{"compound": "hexagonal close-packed ruthenium", "system": "under an applied pressure of 4.5 GPa", "experimental value": "Ru (P63/mmc) at ambient pressure: volume 13.55 Å³/atom (diffraction)", "method": "PET-OMAD-S (machine-learned potential)", "volume [Å³/atom]": 13.1}
{"compound": "Ag", "space_group": "Fm-3m", "experimental value": "volume 17.05 Å³/atom (293 K, diffraction)", "method": "DFT-PBEsol", "volume [Å³/atom]": 16.6}
{"compound": "Sr3PbSe4", "space_group": "Pm-3m, no. 221", "method": "DFT-PBEsol", "birefringence (extraordinary less ordinary index)": 0.000}
{"compound": "CdZnTe2", "space_group": "R3m, no. 160", "method": "DFT-PBEsol", "electron effective mass [m_e]": 0.07}
{"compound": "rock-salt tantalum carbide", "space_group": "Fm-3m, no. 225", "system": "+0.8% (001) biaxial strain", "method": "PET-OMAD-S (machine-learned potential)", "energy relative to the unstrained cell [meV/atom]": 3.097, "mean in-plane stress, positive in tension [GPa]": 5.599}
{"compound": "NbW3", "space_group": "Pm-3m, no. 221", "system": "lattice fixed to that of NbIr3", "method": "DFT-PBEsol", "remark": "doubtful", "elastic constant C11 [GPa]": 32.00}
{"compound": "elpasolite cesium silver antimony chloride", "system": "+3.6% (111) biaxial strain", "method": "GLLB-SC", "electron effective mass [m_e]": 0.36}
{"compound": "PbSn2", "space_group": "Fm-3m, no. 225", "method": "DFT-PBEsol", "lowest optical phonon at the zone centre (negative if imaginary) [cm⁻¹]": 70.99}
{"compound": "tetragonal zinc fluoride", "system": "under an applied pressure of 8 GPa", "experimental value": "ZnF2 (P42/mnm) at ambient pressure: volume 11.56 Å³/atom (293 K, diffraction)", "method": "PET-MAD-S 1.6 (machine-learned potential)", "volume [Å³/atom]": 10.8}
{"compound": "nickel monoaluminide", "space_group": "P-6m2, no. 187", "experimental value": "NiAl (Pm-3m): volume 11.96 Å³/atom (diffraction)", "method": "DFT-PBEsol", "volume [Å³/atom]": 12.2}
{"compound": "wurtzite GaN", "space_group": "P63mc", "system": "-2% uniaxial strain along [0001]", "experimental value": "unstrained GaN (P63mc): volume 11.52 Å³/atom (diffraction)", "method": "DFT-PBEsol", "volume [Å³/atom]": 11.2}
{"compound": "HfSi2", "space_group": "Cmcm", "system": "on the lattice of TiSi2", "method": "DFT-PBEsol", "mean distance to the nearest neighbour [Å]": 2.480, "mean distance from the Hf site to its 10 nearest neighbours [Å]": 2.642}
{"compound": "MgPt", "space_group": "P-6m2, no. 187", "method": "DFT-PBEsol", "density [g/cm³]": 11.52, "mean distance to the nearest neighbour [Å]": 2.709, "lattice constant a [Å]": 2.941, "lattice constant c [Å]": 4.221, "mean distance from the Mg site to its 12 nearest neighbours [Å]": 2.825}
{"compound": "D022 TiAl3", "space_group": "I4/mmm", "system": "+1% uniaxial strain along [110]", "experimental value": "unstrained TiAl3 (phase not stated): band gap 0 eV (metallic, no gap)", "method": "DFT-PBE", "calculated band gap [eV]": 0.00}
{"compound": "WVC2", "space_group": "R3m, no. 160", "method": "MACE-MPA-0 (machine-learned potential)", "remark": "without LO-TO splitting", "highest zone-center phonon [cm-1]": 589}
{"compound": "HfSnS4", "space_group": "I-4", "method": "DFT (LDA)", "remark": "doubtful: it relaxed to a cell whose proportions differ from the given one's by over 8%", "electron effective mass [m_e]": 0.56}